{"compound": "sinoite (Si2N2O)", "system": "P = 1.5 GPa", "method": "DFT (PBEsol)", "unit-cell parameter a [Å]": 8.902, "cell parameter along the b axis [Å]": 5.493, "c-axis lattice parameter [Å]": 4.849, "ρ_calc [g/cc]": 2.807, "mean NN distance [Å]": 1.668, "minimum first-shell distance around O [Å]": 1.631, "measured": "Si2N2O (Cmc21): a = 8.872, b = 5.492, c = 4.849 Å (diffraction, on the paper's own axes); Si2N2O (sinoite, Cmc21) at ambient pressure: density 2.84 g/cm³ (calculated density)"}
{"compound": "BaAlGeH", "space_group": "P3m1", "method": "DFT (PBEsol)", "VRH shear modulus G [GPa]": 40.01, "Hill-averaged Young's modulus [GPa]": 95.15, "elastic stiffness coefficient c11 [GPa]": 129.7, "elastic stiffness coefficient c12 [GPa]": 30.06, "elastic stiffness coefficient c13 [GPa]": 25.92}
{"compound": "cubic BaCl2", "space_group": "Fm-3m", "method": "PET-OMAD-S (machine-learned potential)", "Voigt-Reuss-Hill Poisson ratio ν_VRH": 0.374, "polycrystalline longitudinal sound velocity [km/s]": 3.457, "polycrystalline transverse sound velocity [km/s]": 1.552, "θ_D^el [K]": 164.6}
{"compound": "ordered Sc0.5Ga0.5N", "space_group": "P3m1", "system": "(0001) in-plane biaxial strain of +2%", "method": "B3LYP", "computed E_g (direct) [eV]": 3.376}
{"compound": "zinc-blende CdS", "space_group": "F-43m", "system": "+1% biaxial strain in the (111) plane", "method": "DFT (r2SCAN)", "computed energy gap [eV]": 1.49, "measured": "unstrained CdS (sphalerite, F-43m): band gap 2.4 eV"}
{"compound": "LaB6", "space_group": "Pm-3m", "system": "P = 5 GPa", "method": "DFT (PBEsol)", "cell volume per atom [Å^3/atom]": 9.8, "measured": "LaB6 (Pm-3m) at ambient pressure: volume 10.26 Å³/atom (diffraction)"}
{"compound": "ordered In0.5Al0.5P", "space_group": "P-4m2", "system": "(100) in-plane biaxial strain of +2.4%", "method": "DFT (PBEsol)", "c-axis lattice parameter [Å]": 5.801, "ρ_calc [g/cc]": 3.599, "mean NN distance [Å]": 2.441, "minimum first-shell distance around P [Å]": 2.396, "longest P–X distance (X = first-shell neighbor) [Å]": 2.565, "strain perpendicular to the (100) plane [%]": -1.500}
{"compound": "rock-salt KCl", "space_group": "Fm-3m", "method": "DFT (PBEsol)", "Voigt-Reuss-Hill Poisson ratio ν_VRH": 0.275, "polycrystalline longitudinal sound velocity [km/s]": 3.989, "polycrystalline transverse sound velocity [km/s]": 2.224, "θ_D^el [K]": 236.9, "measured": "Poisson's ratio 0.276 (rock salt, single crystal, 297 K, Hill average of single-crystal elastic constants, resonance), longitudinal speed of sound 3.926 km/s (295 K, Voigt-Reuss-Hill average of measured elastic constants), transverse speed of sound 2.183 km/s (rock salt, single crystal, 297 K, Hill average of single-crystal elastic constants, resonance), Debye temperature 233 K (calorimetric, near 0 K, from T^3 law)"}
{"compound": "IrO2", "space_group": "P4_2/mnm", "system": "P = 3 GPa", "method": "DFT (PBEsol)", "ΔV/V [%]": -0.999}
{"compound": "NiAs-type SnCu", "space_group": "P63/mmc", "system": "at 6 GPa", "method": "SevenNet-l3i5 (machine-learned potential)", "lowest Γ-point phonon frequency excluding acoustic modes (imaginary reported as negative) [1/cm]": 109.3}
{"compound": "AgInSn", "space_group": "R3m", "method": "DFT (PBEsol)", "remark": "without LO-TO splitting", "highest phonon wavenumber at q = 0 (without LO–TO splitting) [1/cm]": 125}
{"compound": "Na", "space_group": "P6_3/mmc", "method": "PET-OMAD-S (machine-learned potential)", "cell volume per atom [Å^3/atom]": 36.4, "measured": "volume 37.81 Å³/atom (5 K, diffraction)"}
{"compound": "Ta2VN3", "space_group": "P-6", "method": "DFT (r2SCAN)", "cell volume per atom [Å^3/atom]": 10.7}
{"compound": "HfRh3", "space_group": "Pm-3m", "system": "(001) in-plane biaxial strain of -2.4%", "method": "DFT (PBEsol)", "computed energy gap [eV]": 0.00, "measured": "unstrained HfRh3 (Cu3Au type, Pm-3m): band gap 0 eV (a metal, no gap)"}
{"compound": "MgSiO3", "space_group": "R-3c", "method": "DFT (r2SCAN)", "remark": "doubtful: it includes the strain energy of another functional's geometry", "formation energy [eV atom⁻¹]": -2.72, "measured": "MgSiO3 (enstatite, Pbca): formation enthalpy -1549 kJ/mol (298 K)"}
{"compound": "CaPb2P2", "space_group": "P-3m1", "system": "at the lattice parameters of CaCd2P2", "method": "DFT (PBEsol)", "DOS near E_F (about ±0.2 eV) [states/eV per atom]": 0.316}
{"compound": "LaRhGa3", "space_group": "I4mm", "method": "DFT (PBEsol)", "cell volume per atom [Å^3/atom]": 19.3}
{"compound": "layered LiRhO2", "method": "mBJ", "remark": "doubtful", "hole eff. mass (directional harmonic avg.) [m_e]": 3.191}
{"compound": "CsCl-type RhIn", "method": "DFT (r2SCAN)", "DOS near E_F (about ±0.2 eV) [states/eV per atom]": 0.509, "mean carrier speed at the Fermi energy [10⁵ m/s]": 4.064, "ħω_p (directional average) [eV]": 5.122, "mean ρ_0 × λ over crystal directions [10⁻¹⁶ Ω m²]": 13.12}
{"compound": "zinc-blende CdSe", "space_group": "F-43m", "method": "DFT (PBEsol)", "remark": "without LO-TO splitting", "highest phonon wavenumber at q = 0 (without LO–TO splitting) [1/cm]": 168, "measured": "zone-centre TO phonon 169 cm⁻¹ (zincblende, 300 K)"}
{"compound": "InAl2P2Sb", "space_group": "I-4m2", "method": "PET-OMAD-S (machine-learned potential)", "formation energy [eV atom⁻¹]": -0.26}
{"compound": "AuGa2", "space_group": "Fm-3m", "system": "-2.4% uniaxial strain along [001]", "method": "DFT (r2SCAN)", "DOS near E_F (about ±0.2 eV) [states/eV per atom]": 0.288, "mean carrier speed at the Fermi energy [10⁵ m/s]": 11.67, "ħω_p (directional average) [eV]": 7.723, "ω_p (basal plane) [eV]": 7.859, "c-axis Drude plasma frequency [eV]": 7.444, "mean ρ_0 × λ over crystal directions [10⁻¹⁶ Ω m²]": 10.79}
{"compound": "Sc3BTl", "space_group": "Pm-3m", "method": "DFT (PBEsol)", "cell volume per atom [Å^3/atom]": 19.9, "measured": "volume 18.47 Å³/atom (diffraction)"}
{"compound": "NiCuAl2", "space_group": "P4/mmm", "system": "at the lattice parameters of RuCuAl2", "method": "LDA+SOC", "computed energy gap [eV]": 0.00}